* IrCuIn4 (P4/mmm): GGA-PBEsol room-temperature resistivity 10.2 uOhm cm
* RbK4AuSb2 (R-3m): MS1 calculated E_g^dir 1.540 eV
* ZrS2 (zirconium disulfide) (Pbca): HISS calculated E_gap 2.26 eV; vs lab value: ZrS2 (1T, P-3m1): band gap = 1.7 eV
* SrMg2CuGa (I4mm), on the lattice of SrMg2AuGa: HSE calculated E_gap 0.00 eV